DFT results

When Hf₂TaC₂ (R-3m) is calculated with DFT (PBEsol), the density is 13.53 g/cm³, the mean distance to the nearest neighbour is 2.230 Å, the lattice constant a is 3.210 Å, the lattice constant c is 23.18 Å and the mean distance from the Ta site to its 6 nearest neighbours is 2.252 Å.
We ran r2SCAN meta-GGA on MgCu₂SnSe₃Te (Cm) and found that its density is 5.182 g/cm³, its mean distance to the nearest neighbour is 2.485 Å, its lattice constant a is 8.369 Å, its lattice constant b is 8.342 Å, its lattice constant c is 7.149 Å and its β of the conventional cell is 125.4 °.
We ran r2SCAN meta-GGA on ordered LuTe₀.₅S₀.₅ (R3m) and found that its density is 9.198 g/cm³, its mean distance to the nearest neighbour is 2.755 Å, its lattice constant a is 3.913 Å, its lattice constant c is 20.81 Å and its mean distance from the Lu site to its 3 nearest neighbours is 2.676 Å.
We ran DFT (PBEsol) on Sc2TeSe3 (P-4m2) and found that its density is 5.881 g/cm³, its mean distance to the nearest neighbour is 2.762 Å, its lattice constant a is 4.021 Å, its lattice constant c is 7.934 Å and its mean distance from the Sc site to its 9 nearest neighbours is 2.947 Å.
We ran r2SCAN meta-GGA on TaTi3Au2 (Amm2) and found that its density is 11.65 g/cm³, its mean distance to the nearest neighbour is 2.856 Å, its lattice constant a is 4.098 Å, its lattice constant b is 4.104 Å, its lattice constant c is 12.17 Å and its mean distance from the Ti site to its 14 nearest neighbours is 3.053 Å.
We ran r2SCAN meta-GGA on Zr₄IrCu (Cmmm) and found that its density is 8.892 g/cm³, its mean distance to the nearest neighbour is 2.842 Å, its lattice constant a is 4.662 Å, its lattice constant b is 10.72 Å, its lattice constant c is 4.640 Å and its mean distance from the Ir site to its 8 nearest neighbours is 2.846 Å.
We ran r2SCAN meta-GGA on MgTaIr₂ (P4/mmm) and found that its density is 15.68 g/cm³, its mean distance to the nearest neighbour is 2.729 Å, its lattice constant a is 3.006 Å, its lattice constant c is 6.909 Å and its mean distance from the Ir site to its 14 nearest neighbours is 2.918 Å.
When RbVBr₆ (C2/m) is calculated with DFT (PBEsol), the density is 3.966 g/cm³, the mean distance to the nearest neighbour is 2.557 Å, the lattice constant a is 10.22 Å, the lattice constant b is 7.195 Å, the lattice constant c is 8.652 Å and the β of the conventional cell is 125.9 °.
We ran r2SCAN meta-GGA on ordered Rb₀.₅Cs₀.₅ScS₂ (P-6m2) and found that its density is 3.611 g/cm³, its mean distance to the nearest neighbour is 2.807 Å, its lattice constant a is 3.863 Å, its lattice constant c is 15.53 Å and its mean distance from the Cs site to its 6 nearest neighbours is 3.423 Å.
When Cd₃SeTe₂ (Immm) is calculated with r2SCAN meta-GGA, the density is 7.034 g/cm³, the mean distance to the nearest neighbour is 2.914 Å, the lattice constant a is 4.179 Å, the lattice constant b is 5.974 Å, the lattice constant c is 12.70 Å and the mean distance from the Cd site to its 6 nearest neighbours is 2.981 Å.
When TiAuIn₂ (P4/mmm) is calculated with r2SCAN meta-GGA, the density is 10.30 g/cm³, the mean distance to the nearest neighbour is 2.976 Å, the lattice constant a is 4.327 Å, the lattice constant c is 4.087 Å and the mean distance from the In site to its 12 nearest neighbours is 3.004 Å.
When AlVO₄ (Cmcm) is calculated with r2SCAN meta-GGA, the density is 3.647 g/cm³, the mean distance to the nearest neighbour is 1.739 Å, the lattice constant a is 5.498 Å, the lattice constant b is 8.070 Å, the lattice constant c is 5.825 Å and the mean distance from Al to its 6 nearest neighbours is 1.914 Å.
We ran r2SCAN meta-GGA on HfZn₃ (P4/mmm) and found that its density is 9.843 g/cm³, its mean distance to the nearest neighbour is 2.702 Å, its lattice constant a is 2.971 Å, its lattice constant c is 7.158 Å and its mean distance from the Hf site to its 12 nearest neighbours is 2.915 Å.
In experiments on MgSb2O6 (P-31m), a = 5.116, c = 4.538 Å (powder XRD). In experiments on MgSb2O6 (bystromite, P42/mnm), the density is 5.7 g/cm³ (natural mineral). When MgSb₂O₆ (P-31m) is calculated with HSE06 hybrid DFT, the density is 5.745 g/cm³, the mean distance to the nearest neighbour is 2.005 Å, the lattice constant a is 5.163 Å, the lattice constant c is 4.555 Å and the mean distance from the Sb site to its 6 nearest neighbours is 1.983 Å.
We ran r2SCAN+D3(BJ) on MgBiSbF₁₂ (P1) and found that its density is 4.872 g/cm³, its mean distance to the nearest neighbour is 1.936 Å, its lattice constant a is 5.002 Å, its lattice constant b is 5.406 Å, its lattice constant c is 8.648 Å and its mean distance from Bi to its 6 nearest neighbours is 2.012 Å.
We ran r2SCAN meta-GGA on LuNi (Pm-3m) and found that its density is 11.06 g/cm³, its mean distance to the nearest neighbour is 2.835 Å, its lattice constant a is 3.273 Å and its mean distance from the Lu site to its 8 nearest neighbours is 2.835 Å.
When ZnCuP (P-62m) is calculated with r2SCAN meta-GGA, the density is 6.343 g/cm³, the mean distance to the nearest neighbour is 2.405 Å, the lattice constant a is 6.274 Å, the lattice constant c is 3.683 Å and the mean distance from the Zn site to its 15 nearest neighbours is 2.906 Å.
When Li₂AcInSe₃S (Cm) is calculated with r2SCAN meta-GGA, the density is 5.287 g/cm³, the mean distance to the nearest neighbour is 2.592 Å, the lattice constant a is 8.012 Å, the lattice constant b is 9.983 Å, the lattice constant c is 6.321 Å and the β of the conventional cell is 129.1 °.
When MgNdPtGe₂ (I-4m2) is calculated with DFT (PBEsol), the density is 8.897 g/cm³, the mean distance to the nearest neighbour is 2.646 Å, the lattice constant a is 4.137 Å, the lattice constant c is 11.10 Å and the mean distance from the Nd site to its 16 nearest neighbours is 3.315 Å.
When TiSSe (P2₁/m) is calculated with r2SCAN+rVV10, the density is 4.224 g/cm³, the mean distance to the nearest neighbour is 2.453 Å, the lattice constant a is 5.980 Å, the lattice constant b is 3.473 Å, the lattice constant c is 6.017 Å and the β of the conventional cell is 90.86 °.
We ran r2SCAN meta-GGA on CGeSi₄ (Cm) and found that its density is 3.250 g/cm³, its mean distance to the nearest neighbour is 2.088 Å, its lattice constant a is 12.06 Å, its lattice constant b is 3.580 Å, its lattice constant c is 5.143 Å and its β of the conventional cell is 115.0 °.
We ran r2SCAN meta-GGA on NaLi2S9 (Imm2) and found that its density is 2.144 g/cm³, its mean distance to the nearest neighbour is 2.184 Å, its lattice constant a is 6.706 Å, its lattice constant b is 10.41 Å, its lattice constant c is 7.222 Å and its mean distance from the S site to its first shell of neighbours is 1.993 Å.
As measured, K4BeAs2 (R-3m) has a = 5.681, c = 25.8 Å. We ran r2SCAN meta-GGA on K4BeAs2 (R-3m) and found that its density is 2.177 g/cm³, its mean distance to the nearest neighbour is 2.813 Å, its lattice constant a is 5.674 Å, its lattice constant c is 25.87 Å and its mean distance from the K site to its first shell of neighbours is 3.843 Å.
We ran r2SCAN meta-GGA on Sn₃SbO₄F₃ (R3) and found that its density is 5.047 g/cm³, its mean distance to the nearest neighbour is 2.009 Å, its lattice constant a is 13.19 Å, its lattice constant c is 3.925 Å and its mean distance from the Sb site to its 4 nearest neighbours is 1.923 Å.
When NaBiSn₂O₆ (R3) is calculated with HSE06 hybrid DFT, the density is 7.276 g/cm³, the mean distance to the nearest neighbour is 2.104 Å, the lattice constant a is 5.646 Å and the mean distance from the Sn site to its 6 nearest neighbours is 2.067 Å.
When B₂AsP (P3m1) (3 + 3 superlattice) is calculated with r2SCAN meta-GGA, the density is 4.181 g/cm³, the mean distance to the nearest neighbour is 2.001 Å, the lattice constant a is 3.279 Å, the lattice constant c is 16.31 Å, the mean distance from P to its 4 nearest neighbours is 1.996 Å and the mean distance from As to its 4 nearest neighbours is 2.042 Å.
When Al₅N₂As₂Sb (R3m) is calculated with r2SCAN meta-GGA, the density is 3.924 g/cm³, the mean distance to the nearest neighbour is 2.148 Å, the lattice constant a is 3.689 Å, the lattice constant c is 46.81 Å and the mean distance from the N site to its 4 nearest neighbours is 2.105 Å.
When YAu₅As (P4/mmm) is calculated with r2SCAN meta-GGA, the density is 13.50 g/cm³, the mean distance to the nearest neighbour is 2.819 Å, the lattice constant a is 4.329 Å, the lattice constant c is 7.538 Å and the mean distance from the Au site to its first shell of neighbours is 2.911 Å.
We ran r2SCAN meta-GGA on Pd₂NiRu₅ (I4/mmm) and found that its density is 11.94 g/cm³, its mean distance to the nearest neighbour is 2.626 Å, its lattice constant a is 3.747 Å, its lattice constant c is 15.39 Å and its mean distance from the Pd site to its 12 nearest neighbours is 2.722 Å.
We ran r2SCAN meta-GGA on Y₂CoNiSe₆ (R-3) and found that its density is 6.389 g/cm³, its mean distance to the nearest neighbour is 2.521 Å, its lattice constant a is 7.114 Å, its lattice constant c is 13.69 Å and its mean distance from Y to its 11 nearest neighbours is 3.117 Å.
When SnO2 (tetragonal, P42/mnm) is measured, the density is 7 g/cm³. We ran DFT (PBEsol) on SnO₂ (P2₁) and found that its density is 3.790 g/cm³, its mean distance to the nearest neighbour is 1.938 Å, its lattice constant a is 5.419 Å, its lattice constant c is 5.735 Å, its β of the conventional cell is 118.1 ° and its mean distance from the Sn site to its 4 nearest neighbours is 1.946 Å.
As measured, ScOCl (Pmmn) has a = 3.465, b = 3.955, c = 8.178 Å (on the paper's own axes). When ScOCl (Pmmn) is calculated with r2SCAN+D3(BJ), the density is 2.897 g/cm³, the mean distance to the nearest neighbour is 2.218 Å, the lattice constant a is 3.465 Å, the lattice constant b is 3.956 Å, the lattice constant c is 8.061 Å and the mean distance from the Sc site to its 4 nearest neighbours is 2.109 Å.